GeSnPCl (R3m); GGA-PBEsol; density of states within about 0.2 eV of the Fermi energy 0.091 states/eV per atom; modulus of rigidity (Hill average) 23.98 GPa; Hill-averaged Young's modulus 61.59 GPa; single-crystal elastic constant C11 83.46 GPa; single-crystal elastic constant C12 28.28 GPa; single-crystal elastic constant C13 34.89 GPa
MnS (R-3m), +0.8% uniaxial strain parallel to [0001]; WC; largest single-site spin moment (m_max) 4.107 μ_B; strain energy 0.319 meV/atom; stress along the uniaxial loading direction (positive for tension) 0.806 GPa; vs lab value: unstrained MnS (α, Fm-3m): ordered moment = 5 μB (for Mn, low temperature, neutron diffraction)
LuYN2 (P-6m2), at 5 GPa; HSE06+D3(BJ); calculated bandgap energy 1.53 eV
alpha-GeTe (R3m), -0.8% biaxial strain in the (11-20) plane; DFT-LDA; lowest Γ-point phonon frequency excluding acoustic modes (imaginary reported as negative) 81.05 cm^-1
CoNi2Cl6, sheet; GGA-PBEsol; largest single-site spin moment (m_max) 2.441 μ_B
ScInN2 (P4/mmm), uniaxial strain ∥ [001]: +1%, transverse dimensions constant; r²SCAN; strain energy 0.969 meV/atom; stress along the uniaxial loading direction (positive for tension) 2.990 GPa
Ga7P6As (Imm2); MACE-MPA-0 (machine-learned potential); heat of formation -0.42 eV/atom
Li7MnAs4 (P-42m); GGA-PBE; density of states within about 0.4 eV of the Fermi energy 0.256 states/eV per atom; spin polarization near the Fermi level 72.16 %; largest single-site spin moment (m_max) 2.362 μ_B
ScNiSb (F-43m), in the unit cell of LuNiSb; GGA-PBE (remark: without LO-TO splitting); maximum zone-center phonon frequency (no LO-TO splitting) 202 cm^-1
Ni3Al2O6 (Pnnm); r²SCAN; largest single-site spin moment (m_max) 1.670 μ_B
α-ThSi2; r²SCAN+SOC; atomic volume 20.5 A^3/atom; vs lab value: volume = 20.35 Å³/atom (diffraction)
TiCr2Ge6 (C222); GGA-PBE; total magnetic moment per atom 0.22 μB per atom